DFT results

Within DFT (PBE), the (001) facet of rock-salt columbium carbide (6.7 Å film) is found to have a WF of 3.50 eV. In experiments on NbC (Fm-3m), the work function is 4.02 eV (298 K).
Within DFT (PBEsol), a neutral interstitial lithium atom in GeSi3O8 (#65) (24-atom cell, from the pure elements) is found to have a formation energy of 2.69 eV.
Ti2N (R-3m) was studied in PET-MAD-S 1.6 (machine-learned potential), where its isotropic shear modulus μ (Hill approximation) equals 66.49 GPa, its Young's modulus E in the Hill approximation equals 176.1 GPa, its single-crystal elastic constant C11 equals 330.3 GPa, its single-crystal elastic constant C12 equals 92.78 GPa, its single-crystal elastic constant C13 equals 80.15 GPa and its single-crystal elastic constant C33 equals 334.4 GPa.
Within WC, the (11-20) surface of NiAgAl2 (R-3m) (4.2 Å film) is found to have a WF of 4.19 eV.
Within DFT (PBEsol), fluorine incorporated on the oxygen sublattice in rutile tin(IV) oxide (#136) (under +3% of biaxial strain in the (001) plane, 25% F) is found to have a calculated E_LUMO − E_HOMO of 0.000 eV.
Within PET-MAD-S 1.6 (machine-learned potential), D0a Cu3Al is found to have a cell volume per atom of 12.0 Å^3/atom.
Li3Mg5 (#229) was studied in PET-MAD-S 1.6 (machine-learned potential), where its mixing energy relative to Li and Mg in the Im-3m structure equals -46.14 meV atom⁻¹ and its polycrystalline Poisson's ratio ν (Hill average) equals 0.265.
The (101) facet of Zr2Ni (#140) (4.0 Å film) was studied in DFT (PBE), where its N(E) within ~0.2 eV of EF equals 1.158 states/eV per atom.
Within PET-OMat-S+D3(BJ) (machine-learned potential), In8Te2Se3S3 (P3m1) is found to have an isotropic shear modulus μ (Hill approximation) of 14.02 GPa, a Young's modulus E in the Hill approximation of 35.84 GPa, a single-crystal elastic constant C11 of 61.11 GPa, a single-crystal elastic constant C12 of 23.18 GPa, a single-crystal elastic constant C13 of 13.72 GPa and a single-crystal elastic constant C33 of 33.00 GPa.
stannite copper zinc tin selenide was studied in DFT (PBEsol), where its lattice constant a equals 5.666 angstrom and its c equals 11.32 angstrom. In experiments on Cu2ZnSnSe4 (I-42m), a = 5.688, c = 11.341 Å (stannite, 300 K).
Gallium incorporated on the germanium sublattice (4-fold site) in Sn3Ge3N8 (#44) (1 in 6) was studied in DFT (PBE) (remark: doubtful: it includes the strain energy of another functional's geometry), where its substitutional energy equals 0.27 eV.
Aluminum incorporated on the silicon sublattice (site 1 of 5) in GeSi5N8 (#6) (20% Al) was studied in DFT (PBE) (remark: doubtful: the moment doesn't fit the electron count, so bands are partly filled on this k-mesh), where its net magnetic moment of the simulation cell (spin only) equals 0.596 μB and its maximum spin magnetic moment on a single atom equals 0.247 μB.
Within DFT (PBE), a two-dimensional (2D) nanosheet of Ge2NI (#31) (1 layer) is found to have an ionization energy of 4.98 eV.
The (010) surface of In3P2Sb (Imm2) (12.9 Å film) was studied in DFT (PBEsol), where its mean nearest-neighbor separation equals 2.579 angstrom, its separation of the film's two opposite outermost atomic planes equals 11.27 angstrom and its separation of the closest pair of atoms equals 2.535 angstrom.
Within PET-OMAD-S (machine-learned potential), Na3SI (#221) is found to have an isotropic shear modulus μ (Hill approximation) of 11.77 GPa, a Young's modulus E in the Hill approximation of 29.62 GPa, a single-crystal elastic constant C11 of 47.86 GPa, a single-crystal elastic constant C12 of 6.68 GPa and a single-crystal elastic constant C44 of 7.95 GPa.
As substituting for S (site 3 of 3) in Hf2TiS3Se3 (P3m1) (16.7% As) was studied in PBE+D3(BJ) (remark: doubtful), where its net magnetic moment of the simulation cell (spin only) equals 0.163 μB and its maximum spin magnetic moment on a single atom equals 0.054 μB.
Within DFT (PBE), the (010) facet of Nb2Se3 (#11) (3.4 Å film) is found to have a mean nearest-neighbor separation of 2.523 angstrom, a separation of the film's two opposite outermost atomic planes of 3.227 angstrom and a separation of the closest pair of atoms of 2.488 angstrom.
The (11-20) facet of In3NP2 (#156) (7.9 Å film) was studied in DFT (PBEsol), where its ionization energy equals 5.25 eV.
Within PBE0@PBE, the (10-10) facet of wurtzite cadmium(II) telluride (4.0 Å film) is found to have a calculated smallest direct gap of 3.090 eV. In experiments on CdTe (P63mc), the band gap is 1.47 eV (film, UV-Vis absorption).
Within DFT (PBE), silicon incorporated on the gallium sublattice (site 2 of 2) in Ga2AlP3 (#156) (12.5% Si) (remark: doubtful) is found to have a net magnetic moment of the simulation cell (spin only) of 0.000 μB and a maximum spin magnetic moment on a single atom of 0.000 μB.
Within LAK, Pd6GeSi2 (#157) is found to have a N(E) within ~0.4 eV of EF of 0.227 states/eV per atom.
Within DFT (PBEsol), a slab model of the (001) surface of MgMnGe (about 13 Å thick, with Cd for the outermost Mg) is found to have a WF of 4.12 eV.
Within r2SCAN meta-GGA, the (110) facet of CoNiSi2 (#25) (4.3 Å film) (remark: doubtful) is found to have a WF of 4.95 eV.
Within WC, the (0001) facet of dhcp lanthanum metal (21.2 Å film) is found to have a N(E) within ~0.2 eV of EF of 1.596 states/eV per atom.
The (010) facet of BiAuO3 (#40) (13.2 Å film) was studied in DFT-LDA, where its CBM depth below vacuum equals 4.99 eV.
Within revPBE, neutral scandium on the indium site in ScInAl2N4 (#82) (32-atom cell, from the pure elements) (remark: doubtful: it includes the strain energy of another functional's geometry) is found to have a formation energy of -3.32 eV.
Within DFT (PBEsol), neutral titanium on the silicon site (site 3 of 4) in TiTaSi4 (#38) (30-atom cell) is found to have a N(E) within ~0.4 eV of EF of 0.422 states/eV per atom.
The (010) facet of Pb3GeSn2 (#44) (13.9 Å film) was studied in DFT (PBEsol), where its mean nearest-neighbor separation equals 2.795 angstrom, its separation of the film's two opposite outermost atomic planes equals 12.32 angstrom and its separation of the closest pair of atoms equals 2.705 angstrom.
Within DFT (PBEsol), the (010) facet of Sn2SiGe3 (#8) (8.5 Å film, hydrogen-capped) is found to have a CBM depth below vacuum of 3.68 eV.
The (001) facet of B27-titanium monoboride (4.5 Å film) was studied in SevenNet-l3i5 (machine-learned potential), where its surface energy σ equals 2.61 J/m^2.
In3Sb2As (#36) was studied in DFT (PBEsol), where its calculated band gap equals 0.00 eV.
Sb substituting for Si (site 1 of 2) in Ge3SiC (R3m) (1 in 8) was studied in DFT (PBEsol), where its calculated E_LUMO − E_HOMO equals 0.000 eV.